We ran r2SCAN+rVV10 on Cs5H4Br (space group C2/m) and found that its mean atomic volume is 34.5 Å³/atom. When Cl6Cs2SrZn (space group Fm-3m, #225) is calculated with r2SCAN+rVV10, the mean atomic volume is 29.3 Å³/atom. When GaV2Cl6 (space group C2/m) is calculated with r2SCAN+U+rVV10, the mean atomic volume is 22.4 Å³/atom. When O12P4RbY (space group P2_1/c, #14) is calculated with DFT-r2SCAN, the mean atomic volume is 13.4 Å³/atom. When Al2InPd3 (space group P4/mmm, #123) is calculated with DFT-r2SCAN, the mean atomic volume is 15.3 Å³/atom. When CrFe3Ti4 (space group P4/mmm, #123) is calculated with DFT-r2SCAN, the mean atomic volume is 13.1 Å³/atom. We ran DFT-r2SCAN on AlCu2InPd2Zr2 (space group P-4m2, #115) and found that its mean atomic volume is 16.5 Å³/atom. When AsGaTa (space group P4/nmm, #129) is calculated with DFT-r2SCAN, the mean atomic volume is 16.9 Å³/atom. We ran DFT-r2SCAN on BaCa3Ni (space group Pm-3m) and found that its mean atomic volume is 37.4 Å³/atom. When Br8Co2K3 (space group R-3m, #166) is calculated with r2SCAN+U+rVV10, the mean atomic volume is 32.0 Å³/atom. When YPd6Cu5 (space group Cmmm) is calculated with DFT-r2SCAN, the mean atomic volume is 14.4 Å³/atom. When Mg3Pd2PtY3 (space group P-62m, #189) is calculated with DFT-r2SCAN, the mean atomic volume is 21.6 Å³/atom. We ran r2SCAN+U on PbCoOsO6 (space group P312) and found that its mean atomic volume is 12.7 Å³/atom. When Mg7Y2 (space group Cmcm, #63) is calculated with DFT-r2SCAN, the mean atomic volume is 24.9 Å³/atom. When PbMn5Br12 (space group C2/m) is calculated with r2SCAN+U+rVV10, the mean atomic volume is 28.3 Å³/atom. When Cu2GaPd4Y (space group R-3m, #166) is calculated with DFT-r2SCAN, the mean atomic volume is 15.4 Å³/atom. When C9H14Br4 (space group P-1, #2) is calculated with r2SCAN+rVV10, the mean atomic volume is 10.8 Å³/atom. When La5Sn3 (space group P63/mcm) is calculated with DFT-r2SCAN, the mean atomic volume is 34.8 Å³/atom. We ran r2SCAN+U on Ra2MnPaO6 (space group I4/mmm) and found that its mean atomic volume is 15.6 Å³/atom. We ran r2SCAN+rVV10 on CrSeTe (space group P2_1/m, #11) and found that its mean atomic volume is 23.2 Å³/atom. When CaF12Pd3Rb2 (space group C2/m, #12) is calculated with DFT-r2SCAN, the mean atomic volume is 16.7 Å³/atom. We ran DFT-r2SCAN on K3CuPd2F9 (space group C2/m) and found that its mean atomic volume is 14.7 Å³/atom. We ran r2SCAN+rVV10 on C12H21NO (space group P2_1, #4) and found that its mean atomic volume is 7.6 Å³/atom. When N6Sc2TaZr3 (space group C2/m, #12) is calculated with DFT-r2SCAN, the mean atomic volume is 11.5 Å³/atom. When CaGaPdZn (space group R3m, #160) is calculated with DFT-r2SCAN, the mean atomic volume is 20.7 Å³/atom. When N3Sr2W (space group C2/c, #15) is calculated with DFT-r2SCAN, the mean atomic volume is 16.6 Å³/atom. When Al3GaMg (space group P2_1/m, #11) is calculated with DFT-r2SCAN, the mean atomic volume is 18.1 Å³/atom. We ran r2SCAN+U on Y4Mo4O11 (space group Pbam) and found that its mean atomic volume is 13.2 Å³/atom. In experiments on Y4Mo4O11 (Pbam), the volume is 12.54 Å³/atom (293 K, diffraction). When C9H15NO (space group P2_1, #4) is calculated with r2SCAN+rVV10, the mean atomic volume is 7.9 Å³/atom. We ran DFT-r2SCAN on Sc2Pd3Sn2 (space group R3m) and found that its mean atomic volume is 19.2 Å³/atom. When Br6KTa (space group F-43m, #216) is calculated with r2SCAN+rVV10, the mean atomic volume is 34.6 Å³/atom. We ran DFT-r2SCAN on C2KPtRb (space group P3m1, #156) and found that its mean atomic volume is 25.1 Å³/atom.